orthorhombic CdPbSSe in Amm2 was studied in rev-vdW-DF2, where its cell volume per atom equals 25.2 Å³/atom.
BaPbZr2O6 in I4mm was studied in DFT-PBEsol, where its cell volume per atom equals 14.6 Å³/atom.
Within DFT-PBE, tetragonal Ni6FeMn in P4/mmm is found to have a cell volume per atom of 11.2 Å³/atom.
hexagonal ZrHfN2 in P-6m2 ((0001)-plane biaxial strain: +1.6%) was studied in DFT (LDA), where its cell volume per atom equals 11.6 Å³/atom.
tetragonal Ni6Ca2P5 in I4/mmm (ε_[001] = -3%, uniaxial) was studied in DFT-PBEsol, where its cell volume per atom equals 13.1 Å³/atom.
Within DFT (LDA), orthorhombic Si5CGe4 in Imm2 is found to have a cell volume per atom of 18.0 Å³/atom.
tetragonal NbAs in I41md was studied in MS2, where its cell volume per atom equals 17.4 Å³/atom. Experiment gives NbAs (I41md) a volume of 17.39 Å³/atom (diffraction).
rhombohedral BiCsF4 in R-3m (1.5 GPa) was studied in DFT-r2SCAN, where its cell volume per atom equals 19.3 Å³/atom.